DFT results

Formula, Symmetry, Case, expt., Method, Remark, Result
Ni₃Mo, "R3̄m, no. 166", -, -, DFT (PBEsol), -, C12 227.4 GPa; C13 131.7 GPa; C33 416.3 GPa; C44 86.38 GPa; largest atomic spin magnetic moment 0.242 μB; Hill-averaged Poisson ratio 0.374
In₄AuIrCaSr, "P1, no. 1", +2% (001) biaxial strain, -, r²SCAN+SOC, -, mean density of states in a window of roughly ±0.4 eV centred on EF 0.451 states/eV per atom
La2ScGaO6, C2/m, -, -, DFT (PBEsol), -, theoretical Eg (direct) 4.257 eV
Ga₂NiCu₃Au₂, "Amm2, no. 38", -, -, DFT (PBEsol), -, mean atomic volume 13.5 Å³ per atom
PtZnF₆, "R3̄, no. 148", -, -, DFT (PBEsol), -, theoretical band gap Eg 2.10 eV
NbCaB₄, "P6/mmm, no. 191", -, -, PET-OMat-S (machine-learned potential), -, frequency of the lowest Γ-point optical mode (negative values denote imaginary frequencies) 188.7 cm⁻¹
Sc₆CSb, "R3̄, no. 148", using the Ti₆CSb cell parameters, -, DFT (PBEsol), -, mean density of states in a window of roughly ±0.2 eV centred on EF 0.863 states/eV per atom
SiGe₇, "P4̄m2, no. 115", -, -, HSE06 hybrid DFT, -, theoretical Eg (direct) 1.035 eV
Ga₄InN₅, "Cm, no. 8", pressure: 6 GPa, "Ga4InN5 (alloy, P63mc): band gap 2.58 eV (film, 51 nm, band-edge photoluminescence peak)", PBEsol+D3(BJ), -, theoretical band gap Eg 1.20 eV
MnK₂CsSe₄, "I4̄2m, no. 121", -, -, HSE06 hybrid DFT, -, largest atomic spin magnetic moment 3.126 μB
molybdenum trisulfide, "Pnma, no. 62", -1.2% (001) biaxial strain, -, rev-vdW-DF2, -, mean atomic volume 23.5 Å³ per atom
In₂AgCuS₃Te, "Cm, no. 8", -, -, rMS-RPBEl, doubtful: the gap is so narrow that the bands may be crossed or inverted, theoretical band gap Eg 0.12 eV
As2Se3, C2/m, at 4.5 GPa, -, HSE06+D3, -, longest Se bond length in the first coordination shell 2.728 angstrom; change in cell volume -12.25 %
Al₂Ir, "Fm3̄m, no. 225", +1% uniaxial deformation along [111], -, CHGNet 0.3.0 (machine-learned potential), -, mean atomic volume 17.3 Å³ per atom
VMoSeTe₃, "P3m1, no. 156", -, -, DFT-LDA, -, net magnetic moment μ 0.13 μB/atom
C4Cl3CoO4Si, R3, -, -, r²SCAN+rVV10+SOC, -, mean atomic volume 18.4 Å³ per atom